First-principles data

Ni3Al5 (C2/m) by DFT-PBEsol → lattice parameter along the a axis 9.320 angstrom, b-axis length 5.417 angstrom, unit cell dimension c 4.398 angstrom
molybdenum hydride (MoH) (No. 131), F replacing H, 12.5% F doping by DFT-PBEsol → lattice parameter along the a axis 3.000 angstrom, unit cell dimension c 4.370 angstrom, ⟨d_NN⟩ (dopant site, 4-fold coordination) 2.060 angstrom, relative change in volume per atom 6.372 %
ordered HfS1.2Se0.8 (No. 156) by PBE+D3(BJ) → lattice parameter along the a axis 3.651 angstrom, unit cell dimension c 29.49 angstrom
ordered InAs0.25Sb0.75 (No. 38) by DFT-r2SCAN → lattice parameter along the a axis 4.561 angstrom, b-axis length 9.128 angstrom, unit cell dimension c 12.89 angstrom
TiO2(B) (C2/m) by DFT-PBEsol → lattice parameter along the a axis 12.15 angstrom, b-axis length 3.726 angstrom, unit cell dimension c 6.525 angstrom, mass per unit volume 3.755 g/cc, mean nearest-neighbour distance 1.848 angstrom, β (conventional cell) 107.0 degrees; vs expt.: a = 12.197, b = 3.754, c = 6.535 Å (on the paper's own axes), density = 3.73 g/cm³ (TiO2(B), monoclinic)
rhodium monogermanide, slab cut parallel to the (001) plane, ~10 Å thick by DFT-PBE → lattice parameter along the a axis 3.357 angstrom, b-axis length 5.711 angstrom, mean nearest-neighbour distance 2.468 angstrom, thickness excluding van der Waals radii 8.472 angstrom
Pt3S5Se, two-dimensional crystal by DFT-PBEsol → lattice parameter along the a axis 6.163 angstrom, mean nearest-neighbour distance 2.387 angstrom, thickness excluding van der Waals radii 2.569 angstrom, average bond length from Pt to its 6 closest atoms 2.396 angstrom
rubidium copper titanium phosphide (RbCuTiP2) (No. 115) by DFT-PBEsol → lattice parameter along the a axis 4.005 angstrom, unit cell dimension c 7.636 angstrom, mass per unit volume 3.509 g/cc, mean nearest-neighbour distance 2.544 angstrom, average bond length from P to its 4 closest atoms 2.369 angstrom
Ge3Si3C2 (P3m1) by DFT-r2SCAN → lattice parameter along the a axis 3.543 angstrom, unit cell dimension c 11.85 angstrom
t-elemental selenium, substitutional Bi dopant, +1.6% (0001) epitaxial strain, dopant fraction 1/27 by DFT-PBEsol → lattice parameter along the a axis 4.123 angstrom, unit cell dimension c 5.121 angstrom, ⟨d_NN⟩ (dopant site, 2-fold coordination) 2.750 angstrom, relative change in volume per atom 0.991 %
ordered In0.4Ga0.6As (No. 160) by DFT-PBEsol → lattice parameter along the a axis 4.123 angstrom, unit cell dimension c 50.65 angstrom
ilmenite-type NaNbO3 (R-3) by DFT-PBE → lattice parameter along the a axis 5.382 angstrom, unit cell dimension c 15.86 angstrom, mass per unit volume 4.103 g/cc, mean nearest-neighbour distance 1.997 angstrom, average bond length from Na to its 6 closest atoms 2.445 angstrom; vs expt.: a = 5.335, c = 15.611 Å (diffraction); NaNbO3 (orthorhombic, Pbcm): density = 4.55 g/cm³